{"compound": "Ta2TiVSi4", "space_group": "P2/m, monoclinic", "method": "PBE", "volume per atom [Å^3/atom]": 16.2}
{"compound": "Ba2ZrTiO6", "space_group": "P4mm", "system": "on the lattice of Pb2ZrTiO6", "method": "PBE", "lowest zone-centre optic mode frequency (negative when imaginary) [cm^-1]": 82.63, "average electronic part of the relative permittivity": 5.095, "directionally averaged long-wavelength refractive index": 2.257, "birefringence (n_e − n_o)": -0.124}
{"compound": "Ti3W3Al2C4", "space_group": "P3m1", "method": "PBEsol", "ΔH_f [eV/atom]": -0.48}
{"compound": "YAlGa2N4", "space_group": "I-4, tetragonal", "method": "PET-OMat-S+D3(BJ) (machine-learned potential)", "C44 [GPa]": 80.00, "ν_H": 0.332, "polycrystalline longitudinal sound velocity [km/s]": 6.815, "shear sound speed (polycrystalline) [km/s]": 3.417, "θ_D from elastic constants [K]": 489.9}
{"compound": "Sn2FeNbO6", "space_group": "Pmm2, orthorhombic", "system": "-0.8% uniaxial strain parallel to [010]", "method": "rev-vdW-DF2", "volume per atom [Å^3/atom]": 13.8}
{"compound": "Li3Ag3Cl5Br", "space_group": "P3m1, trigonal", "method": "SevenNet-l3i5 (machine-learned potential)", "volume per atom [Å^3/atom]": 20.3}
{"compound": "beta-elemental tin", "space_group": "I41/amd, tetragonal", "system": "biaxial ε_∥ = +3%, (001) plane", "method": "PBE", "remark": "doubtful", "E(ε) − E(0) [meV atom⁻¹]": 13.43}
{"compound": "1T-SnSe2", "space_group": "P-3m1", "method": "PET-OMat-S+D3(BJ) (machine-learned potential)", "volume per atom [Å^3/atom]": 25.7, "measured": "volume = 25.64 Å³/atom (diffraction)"}
{"compound": "MgAl2CGe", "space_group": "P3m1, trigonal", "system": "-1.2% uniaxial strain parallel to [0001]", "method": "PBE", "volume per atom [Å^3/atom]": 15.6}
{"compound": "Cd2Zn3S4Se", "space_group": "R3m, rhombohedral", "system": "P = 0.5 GPa", "method": "r²SCAN", "unit-cell parameter a [Å]": 3.965, "c-axis length [Å]": 49.15, "crystal density [g/cm^3]": 4.677, "mean distance to the closest neighbouring atom [Å]": 2.401, "minimum first-shell coordination distance d_min of Cd [Å]": 2.497, "maximum first-shell Cd–neighbour separation r_max [Å]": 2.530}
{"compound": "TaMo5N6", "space_group": "C2/m, monoclinic", "system": "-1.2% uniaxial strain parallel to [010]", "method": "PBEsol", "volume per atom [Å^3/atom]": 9.9}
{"compound": "GeTi3O8", "space_group": "C2/m, monoclinic", "method": "PBE", "m_h* (harmonic average over directions) [m0]": 2.309}